Calculated properties

IrGe (#62) | DFT (PBEsol) | V/N 15 Å3/atom; vs measured: volume 15.37 Å³/atom (diffraction)
ZnY2BaO5 (#62) | r2SCANh | V/N 14 Å3/atom; vs measured: volume 13.81 Å³/atom (diffraction)
jadarite LiNaHSiB3O8 | MS2 | V/N 10 Å3/atom; vs measured: volume 9.90 Å³/atom (298 K, diffraction)
CsSCN (#62) | r2SCAN+rVV10 | V/N 25 Å3/atom; vs measured: volume 26.31 Å³/atom (diffraction)
cubic perovskite TiBaO3 | B3LYP | V/N 13 Å3/atom; vs measured: volume 12.86 Å³/atom (diffraction)
half-Heusler SnNiTi | PBE+D3 | V/N 17 Å3/atom; vs measured: volume 17.47 Å³/atom (diffraction)
A15 SnV3 (#223) | PBE+D3 | V/N 15 Å3/atom; vs measured: volume 15.23 Å³/atom (diffraction)
KOH (P21/c) | DFT (PBEsol) | V/N 13 Å3/atom; vs measured: volume 14.04 Å³/atom (diffraction)
TbRbSe2 (#166) | r2SCAN+rVV10 | V/N 30 Å3/atom; vs measured: volume 30.37 Å³/atom (153 K, diffraction)
Ca4LaO10B3 (#8) | vdW-DF-cx | V/N 13 Å3/atom; vs measured: volume 13.01 Å³/atom (diffraction)
wittichenite Cu3BiS3 | r2SCAN meta-GGA | V/N 19 Å3/atom; vs measured: volume 19.26 Å³/atom (diffraction)
skutterudite CoP3 | revPBE | V/N 15 Å3/atom; vs measured: volume 14.33 Å³/atom (diffraction)
Rh2Lu Laves phase | OFR2 | V/N 17 Å3/atom; vs measured: volume 16.58 Å³/atom (diffraction)
zircon VLuO4 | RPBE | V/N 14 Å3/atom; vs measured: volume 12.80 Å³/atom (298 K, diffraction)
Y5Si3 (#193) | r2SCANh | V/N 25 Å3/atom
B2 MgLa | vdW-DF2 | V/N 33 Å3/atom; vs measured: volume 31.05 Å³/atom (diffraction)
ZnSeO3 (#61) | HSE06 hybrid DFT | V/N 14 Å3/atom; vs measured: volume 13.40 Å³/atom (diffraction)
C14 Os2Sc | PET-OMATPES (a learned potential that was trained on r2SCAN), at its own relaxed structure and not DFT's | V/N 17 Å3/atom
SnP2S6 (R3) | vdW-DF-cx | V/N 22 Å3/atom
TiBr2 (#164) | PBE+D3 | V/N 24 Å3/atom
pyrite-type ZnS2 | HSEsol | V/N 17 Å3/atom
C40 NbSi2 | r2SCAN-L | V/N 15 Å3/atom; vs measured: volume 14.60 Å³/atom (diffraction)
hexagonal Laves phase Al2Zr | revPBE | V/N 18 Å3/atom
CdSr2Ge2OS6 (#113) | SCAN | V/N 24 Å3/atom